Crystal & Symmetry & Case & Functional & Remark & Result & experiment \\
\hline
In2NAs & P3m1 & -0.5% biaxial strain in the (0001) plane & PBE+D3 & - & theoretical band gap 0.0 eV & - \\
cubic ordered Mg0.75Zn0.25O & Pm-3m & +0.5% strain applied along the [110] axis & DFT-PBE & - & energy relative to the unstrained cell 0.158 meV/atom; uniaxial stress, positive in tension 1.303 GPa & - \\
tetragonal AgO & P4_2/mmc & (001) biaxial strain, ε = +1.6% & DFT-r2SCAN & without LO-TO splitting & highest zone-center phonon frequency 461 cm⁻¹ & - \\
triclinic Y2Ga2AlInN6 & P1 & +1.5% strain applied along the [001] axis & SCAN & doubtful & hole mass (harmonic mean over directions) 1.562 m_e & - \\
cubic CaC6 & Pm-3m & lattice fixed to that of CaB6 & MS2 & - & density of states within about 0.2 eV of the Fermi level 0.322 states/eV per atom & - \\
triclinic Co2CuPtAl4 & P1 & -0.8% strain applied along the [001] axis & DFT-r2SCAN & - & volume 13 Å³ per atom & - \\
SnPt2S2Te3Se & - & 2D sheet, uniaxial strain of -2.4% parallel to the shortest primitive vector & DFT-PBEsol & - & hole mass (harmonic mean over directions) 0.544 m_e; energy relative to the unstrained cell 4.921 meV/atom; uniaxial stress, positive in tension -1.521 N/m & - \\
monoclinic Tl3AsSe2S & Cm & - & GW (G0W0@PBEsol) & - & theoretical band gap 0.8 eV & - \\
CoPd3Ge2Si2 & Pm & - & optB88-vdW & - & density of states within about 0.2 eV of the Fermi level 0.317 states/eV per atom & - \\
cristobalite-like GeSe2 & I-42d & -1.6% uniaxial strain along [100] & DFT-HSE06 & - & theoretical band gap 2.1 eV & unstrained GeSe2 (P21/c): band gap 2.74 eV (at an unstated temperature) \\
tetragonal CaCu2PbSe4 & I-4 & - & SCAN & doubtful & density of states within about 0.2 eV of the Fermi level 0.286 states/eV per atom & - \\
trigonal SrAl2Si2 & P-3m1 & - & PW91 & - & density of states within about 0.2 eV of the Fermi level 0.128 states/eV per atom & - \\